DFT results

Formula; Space group; System; Functional; Remark; Result; experimental value
rhombohedral CaHfS₃ (calcium hafnium sulfide); R3̄, No. 148; -; DFT (LDA); doubtful: it includes the strain energy of another functional's geometry; formation energy per atom -1.92 eV/atom; -
rhombohedral CoPd₅; R32, No. 155; -1% equibiaxial strain in (0001); DFT-PBEsol; -; atomic volume 14.0 Å^3/atom; -
rhombohedral BFO; -; -1% equibiaxial strain in (112̄0); mTASK; -; magnetic moment per atom 0.00 μB/atom; BiFeO3 (perovskite): saturation moment per atom = 0.01 μB (in a saturating field, 5 K, weak ferromagnetism of canted antiferromagnet, epitaxial film, SQUID magnetometry)
trigonal Ge₃Si₂C; P3m1, No. 156; -1.5% uniaxial strain parallel to [0001]; hybrid DFT (HSE06); -; density of electronic states g(E) within roughly 0.4 eV on either side of the Fermi level 0.056 states/eV per atom; -
CdI2-type tin(IV) selenide; -; -; DFT-PBEsol; -; atomic volume 25.8 Å^3/atom; volume = 25.73 Å³/atom (diffraction)
triclinic C₁₆H₁₆N₂S₄; P1̄, No. 2; at a pressure of 2 GPa; r²SCAN+D3(BJ)-ATM; -; effective mass of electrons 2.03 mₑ; -
orthorhombic AuCuS; Cmcm, No. 63; using the AgCuS cell parameters; DFT (r2SCAN); -; "mean nearest-neighbour distance 2.294 Å; average nearest-neighbor distance at the 2-coordinate Au site 2.356 Å"; -
In2SnI6; R3; -; B3PW91; -; theoretical minimum direct band gap 2.691 eV; -
Ga2TeS; P4/mmm; at 4 GPa; DFT (r2SCAN); -; "density of electronic states g(E) within roughly 0.2 eV on either side of the Fermi level 0.314 states/eV per atom; average electron speed at the Fermi level 9.465 10⁵ m/s"; -
IrCo3CuAl3; P4mm; -; MACE-MPA-0 (machine-learned potential); -; B_0 187 GPa; -
NbSTe; Cm; -; hybrid DFT (HSE06); doubtful: it includes the strain energy of another functional's geometry; formation energy per atom -0.85 eV/atom; -
rhombohedral InSbS₂; R3m, No. 160; -; DFT (LDA); -; effective mass of electrons 0.26 mₑ; -
MnPd; P4/mmm; at 12 GPa; OFR2; not the ground state; "density of electronic states g(E) within roughly 0.2 eV on either side of the Fermi level 0.377 states/eV per atom; average electron speed at the Fermi level 6.552 10⁵ m/s; spin polarisation near the Fermi level -27.99 %; largest local magnetic moment (spin contribution) 3.894 μB"; MnPd (CuAuI type, P4/mmm) at ambient pressure: ordered moment = 4.4 μB (for Mn, 298 K, neutron diffraction)
orthorhombic Sc₃ZnS; Cmcm, No. 63; -; MACE-MPA-0 (machine-learned potential); -; frequency of the lowest Γ-point optical mode (negative values denote imaginary frequencies) 71.78 1/cm; -
hexagonal Rh₃Ni; P6₃/mmc, No. 194; at a pressure of 8 GPa; DFT-PBEsol; -; atomic volume 12.6 Å^3/atom; -
AlB2-type magnesium diboride; P6/mmm, No. 191; -; DFT (LDA); -; atomic volume 9.4 Å^3/atom; volume = 9.68 Å³/atom (diffraction)